NaSr4Sb3O12 (P21/c), at 600 kelvin by r²SCAN -> frequency below which heat is carried (50%) 50 cm-1, frequency below which heat is carried (90%) 280 cm-1
LiHoGe (P-62m), free holes by r2SCAN + spin-orbit coupling (remark: The undoped crystal's own electrons and holes change the coefficient by 10 μV/K or more up to 10²⁰ per cm³ at 300 K, up to 10²⁰ at 600 K and up to 10²¹ at 900 K, and the second set's often at heavier doping and lower temperature too. Those values, of which some even have their sign reversed, hang on the overlap, and on giving electrons and holes the same relaxation time. r2SCAN can close a real gap. In the DFT code and without spin-orbit coupling, HSE06 gives these bands no gap) -> highest power factor over relaxation time (300 K) 8.7 ×10¹⁰ W/(m K² s), highest power factor over relaxation time (600 K) 17 ×10¹⁰ W/(m K² s), highest power factor over relaxation time (900 K) 31 ×10¹⁰ W/(m K² s)
RbFe2Te3 (Cmcm) by r2SCAN+rVV10 and PBEsol+U -> highest polar longitudinal frequency 255 cm-1
Th3P4-type La3Se4 by r2SCAN+rVV10 -> zero point swelling 0.36 % of volume, volume at 300 K 26.92 Å³/atom, density at 300 K 6.46 g/cm³, static bulk modulus 70 GPa, bulk modulus at 0 K 69 GPa, bulk modulus at 300 K 66 GPa; vs measured: volume 26.45 Å³/atom (diffraction)